First-principles data

L10 CoPt [P4/mmm], 1:1 superlattice by PBE → density 15.60 g/cm³, mean distance to the nearest neighbour 2.664 Å, lattice constant a 2.694 Å, lattice constant c 3.726 Å, mean distance from Co to its 12 nearest neighbours 2.674 Å, mean distance from Pt to its 12 nearest neighbours 2.674 Å; vs expt.: CoPt (P4/mmm): a = 2.691, c = 3.684 Å (diffraction); CoPt (phase not stated): density = 15.74 g/cm³ (annealed, partially ordered)
hexagonal MoN [P63/mmc] by PBE → density of states within about 0.4 eV of the Fermi level 0.401 states/eV per atom
trigonal In3NPSb [P3m1] by PET-OMat-S (machine-learned potential) → shear modulus (Hill average) 18.73 GPa, Young's modulus (Hill average) 50.24 GPa, elastic constant C11 73.37 GPa, elastic constant C12 40.40 GPa, elastic constant C13 35.84 GPa, elastic constant C33 109.4 GPa
Ga2SeS, ultrathin sheet, bilayer, 180° twist, Se on top of Ga by r2SCAN (remark: doubtful) → ionization energy 6.19 eV
SnSSe, ultrathin sheet, bilayer, 180° twist, Se on top of S by LDA (remark: doubtful) → electron affinity 5.85 eV
1T-TiSeS [P3m1], 1:1 superlattice by r²SCAN+D3(BJ) → volume 20.4 Å³/atom
trigonal Hf2ZrCN2 [P3m1] by WC (remark: doubtful: it includes the strain energy of another functional's geometry) → energy of formation -1.63 eV/atom
orthorhombic FeNiB2 [Amm2] by PBE → net moment 0.19 μB/atom
PdNiGeSi [Pmm2] by r2SCAN → density of states within about 0.4 eV of the Fermi level 0.294 states/eV per atom
orthorhombic MnFe2Ni [Pmmm] by PBE (remark: doubtful) → density of states within about 0.4 eV of the Fermi level 1.061 states/eV per atom
monoclinic PdSnTe2 [P21/m] by PBEsol → mean distance from Sn to its 6 nearest neighbours 3.021 Å
Hf2SiGeO8 [Cmmm], 2 + 2 superlattice by PBEsol → density 7.717 g/cm³, mean distance to the nearest neighbour 1.883 Å, lattice constant a 6.414 Å, lattice constant b 6.558 Å, lattice constant c 11.98 Å, mean distance from Si to its 6 nearest neighbours 1.838 Å
trigonal Hf2TiCrN4 [P-3m1], 1:1 superlattice by PET-OMat-S (machine-learned potential) → energy of formation -1.21 eV/atom
tetragonal BaPbHf2O6 [P4/mmm] by SCAN → mean electron mass 0.84 m_e
NbRu2Al [P4/mmm] by r2SCAN → computed band gap 0.00 eV
hexagonal NbMoS4 [P-6m2] by PBE+D3(BJ) → energy of formation -1.09 eV/atom
matlockite-type BaFBr [P4/nmm] by PBE+SOC → volume 26.3 Å³/atom; vs expt.: volume = 25.20 Å³/atom (diffraction)
CdSiN2 [P3m1] by PET-MAD-S 1.6 (machine-learned potential) → volume 12.1 Å³/atom
monoclinic AgCuPdSn [Pm] by PBE → volume 17.1 Å³/atom
LuTlPI, ultrathin sheet, bilayer, 180° twist, Tl on top of I by vdW-DF-cx (remark: doubtful) → electron affinity 4.03 eV
VTeSe, ultrathin sheet, bilayer, one layer rotated by 180°, Se at the hollow site by PBE (remark: doubtful) → density of states within about 0.2 eV of the Fermi level 0.367 states/eV per atom, spin polarisation near the Fermi level -27.78 %
monoclinic TaNb2C3 [Cm] by PBE → density 9.591 g/cm³, mean distance to the nearest neighbour 2.268 Å, lattice constant a 7.819 Å, lattice constant b 3.055 Å, lattice constant c 6.020 Å, β of the conventional cell 104.1 °
monoclinic Fe4NiPtB6 [C2/m], 2:2 superlattice by MACE-MPA-0 (machine-learned potential) → energy of formation -0.21 eV/atom
hexagonal WMoSe2S2 [P-6m2], 2:2 superlattice by GFN1-xTB (tight binding) (remark: doubtful: it relaxed to a cell whose proportions differ from the given one's by over 8%) → hole mass (harmonic mean over directions) 1.087 m_e, shear modulus (Hill average) 33.08 GPa, Young's modulus (Hill average) 82.78 GPa, elastic constant C11 166.1 GPa, elastic constant C12 30.84 GPa, elastic constant C13 10.70 GPa
monoclinic Ge4S2TeSe [Pm], 1:1 superlattice by LDA → bulk modulus 39 GPa
BiAsSe2Te, ultrathin sheet, bilayer, 180° twist, Te on top of Bi by PBE+D3(BJ) → lattice constant a 4.022 Å, mean distance to the nearest neighbour 2.834 Å, height between the outermost atoms 16.52 Å, spacing of the two layers' centres 9.674 Å
cubic RbSnBr3 [Pm-3m] by PBE → density 3.674 g/cm³, mean distance to the nearest neighbour 3.170 Å, lattice constant a 5.854 Å, mean distance from Rb to its 12 nearest neighbours 4.140 Å
triclinic Co2Ni2SiGe3 [P1], 2:2 superlattice by MACE-MPA-0 (machine-learned potential) → shear modulus (Hill average) 67.80 GPa, Young's modulus (Hill average) 176.8 GPa, Poisson's ratio (Hill average) 0.304, longitudinal speed of sound in a polycrystal 5.619 km/s, transverse speed of sound in a polycrystal 2.983 km/s, elastic Debye temperature 420.9 K
monoclinic Mo2W2S4Se3Te [Pm], 2:2 superlattice by LDA → hole mass (harmonic mean over directions) 0.930 m_e
hexagonal V3Mn3Sn2 [P-6m2] by PBE (remark: doubtful: it includes the strain energy of another functional's geometry) → energy of formation 0.03 eV/atom
SnSeTe, ultrathin sheet, bilayer, 0° twist, Te atop Se by PBE → computed band gap 0.00 eV
InGaTe2, ultrathin sheet, bilayer, 180° twist, Te on top of In by SCAN (remark: doubtful) → ionization energy 5.30 eV